Crystal & Symmetry & expt. & Functional & Remark & Average volume per atom [Å³/atom] \\
\hline
Ba2In2O5 & C2/m & Ba2In2O5 (Ima2): volume = 16.97 Å³/atom (diffraction) & r2SCAN meta-GGA & - & 17.2 \\
tetragonal barium yttrium tantalate & - & - & HSE06 hybrid DFT & - & 15.0 \\
Cu3VSSe3 & R3m & - & r2SCAN meta-GGA & - & 21.1 \\
Ti7NbMo2Ni2 & I4mm & - & HSE06 hybrid DFT & - & 15.3 \\
ordered GaSe0.5S0.5 & Cm & - & PET-MAD-S 1.6+D3(BJ) (machine-learned potential) & - & 22.9 \\
V2CuNi & C2/m & - & SevenNet-l3i5 (machine-learned potential) & doubtful: it relaxed to a cell whose proportions differ from the given one's by over 8% & 12.0 \\
TlCuBiCl6 & C2 & - & HSE06 hybrid DFT & - & 32.1 \\
RbO2F2 & C2/m & - & DFT (PBEsol) & - & 20.4 \\
Sc2PN & P4/mmm & - & r2SCAN meta-GGA & - & 15.3 \\
Ti8InPbSn2 & Imm2 & - & r2SCAN meta-GGA & - & 18.4 \\
YS2 & C2/m & - & r2SCAN meta-GGA & - & 23.0 \\
AlSiO3 & P-31m & - & LAK & - & 11.4 \\
LiSrP & P63/mmc & - & HSE06 hybrid DFT & - & 22.1 \\
ilmenite zinc tin trioxide & - & - & r2SCAN+D3(BJ)-ATM & - & 11.3 \\
YZr2Zn9 & R-3m & - & DFT (PBEsol) & - & 16.1 \\
YAsSe & Pnma & - & r2SCAN meta-GGA & - & 22.4 \\
Y2Au3Ge & Pmm2 & - & PET-OMat-S (machine-learned potential) & - & 21.4 \\
Mn3B4 & C2/m & Mn3B4 (Immm): volume = 8.24 Å³/atom (diffraction) & HSE06 hybrid DFT & doubtful & 8.6 \\
V4NiGa & Cmmm & - & r2SCAN meta-GGA & - & 12.8 \\
Ba2Ir4CuSb3 & P-4m2 & - & DFT (PBEsol) & - & 21.4 \\
neptunium phosphide & Pm-3m & - & r2SCAN meta-GGA & - & 20.8 \\
Mg2ZnCoF8 & P-1 & - & r2SCAN meta-GGA & - & 11.1 \\
SrIrIn4 & Pmma & - & DFT-LDA & - & 22.9 \\
MnSnNi6 & Fm-3m & - & PET-OMat-S (machine-learned potential) & - & 12.1 \\